Calculated properties

[r2SCAN] ordered Mg0.5Zn1.5MnSe3 in No. 189: heat of formation = -0.82 eV per atom
[PBEsol] Ba5SrO6 in No. 12: heat of formation = -2.62 eV per atom
[r2SCAN+rVV10] Zr2MoRh in No. 225 (remark: doubtful: it includes the strain energy of another functional's geometry): heat of formation = -0.46 eV per atom
[mBEEF] Ni3GeSi in No. 187 (remark: doubtful: it includes the strain energy of another functional's geometry): heat of formation = -0.40 eV per atom
[r2SCAN] ScGeTaO6 in No. 102: heat of formation = -2.87 eV per atom
[rev-vdW-DF2] Sb2SSeTe in No. 6: heat of formation = -0.26 eV per atom
[r2SCAN] WPt5 in R32: heat of formation = -0.16 eV per atom
[SevenNet-0 (machine-learned potential)] HfZr2Fe in Cmc21: heat of formation = -0.14 eV per atom
[HSE06] Nb2W2CN3 in No. 156: heat of formation = -0.69 eV per atom
[optB86b-vdW] CrIr5 in No. 189 (remark: doubtful: it includes the strain energy of another functional's geometry): heat of formation = -0.10 eV per atom
[LDA] Sr6ZnBi2 in P-62m (remark: doubtful: it includes the strain energy of another functional's geometry): heat of formation = -0.61 eV per atom
[r2SCAN] ScInGaCrO6 in No. 146: heat of formation = -2.50 eV per atom
[HSE06] Ag2HgSiS4 in No. 31: heat of formation = -0.43 eV per atom
[SevenNet-l3i5 (machine-learned potential)] La4B2O2N3 in Cm: heat of formation = -1.85 eV per atom
[r2SCAN+SOC] Pd3In in P63/mmc: heat of formation = -0.48 eV per atom [measured: Pd3In (I4/mmm): formation enthalpy -212.6 kJ/mol (powder, 320 K, liquid-tin solution calorimetry)]
[r2SCAN] FeCo2Ni5 in No. 65: heat of formation = -0.04 eV per atom